Calculated properties

crystal  space group  method  result  lab value
monoclinic magnesium wolframate  C2/c, No. 15  r2SCAN meta-GGA  dE_g/dP -16.6 meV/GPa; theoretical change in band gap per unit volumetric strain 1.26 eV; theoretical derivative of the smallest direct gap with respect to ln V 1.31 eV; modulus of hydrostatic compression 75.9 GPa  MgWO4 (wolframite, P2/c): pressure slope of the gap = 13 meV/GPa (single crystal, direct gap, approximate slope, up to 10 GPa, optical absorption), bulk modulus = 160 GPa (powder, high-pressure x-ray diffraction)
monoclinic Rh3Sr2O8  C2/m, No. 12  r2SCAN meta-GGA  dE_g/dP -5.2 meV/GPa; theoretical change in band gap per unit volumetric strain 0.64 eV; theoretical derivative of the smallest direct gap with respect to ln V 0.29 eV; d ln M/d ln V 0.55; modulus of hydrostatic compression 123 GPa  -
CoCrO4  Cmcm  r²SCAN+U  dE_g/dP -19.3 meV/GPa; theoretical change in band gap per unit volumetric strain 1.41 eV; theoretical derivative of the smallest direct gap with respect to ln V 1.42 eV; d ln M/d ln V 0.08; modulus of hydrostatic compression 73.1 GPa  -
TaNb(PO4)3  R3c  r2SCAN meta-GGA  dE_g/dP 14.7 meV/GPa; theoretical change in band gap per unit volumetric strain -0.98 eV; theoretical derivative of the smallest direct gap with respect to ln V -0.84 eV; d ln M/d ln V 0.00; modulus of hydrostatic compression 66.6 GPa  -
C4H4Li2O6  P21/c  r²SCAN+rVV10  dE_g/dP -33.8 meV/GPa; theoretical change in band gap per unit volumetric strain 1.07 eV; theoretical derivative of the smallest direct gap with respect to ln V 1.01 eV; modulus of hydrostatic compression 31.7 GPa  -
rhombohedral Y6SeO12  R-3, No. 148  r2SCAN meta-GGA  dE_g/dP 13.7 meV/GPa; theoretical change in band gap per unit volumetric strain -2.14 eV; theoretical derivative of the smallest direct gap with respect to ln V -2.45 eV; modulus of hydrostatic compression 156 GPa  -
cubic Zn3CdS4  P-43m, No. 215  r2SCAN meta-GGA  dE_g/dP 52.5 meV/GPa; theoretical change in band gap per unit volumetric strain -3.85 eV; theoretical derivative of the smallest direct gap with respect to ln V -3.85 eV; modulus of hydrostatic compression 73.3 GPa  -
CuBSe2  Pna21  r2SCAN meta-GGA  dE_g/dP 7.9 meV/GPa; theoretical change in band gap per unit volumetric strain -0.76 eV; theoretical derivative of the smallest direct gap with respect to ln V -1.52 eV; modulus of hydrostatic compression 96.3 GPa  -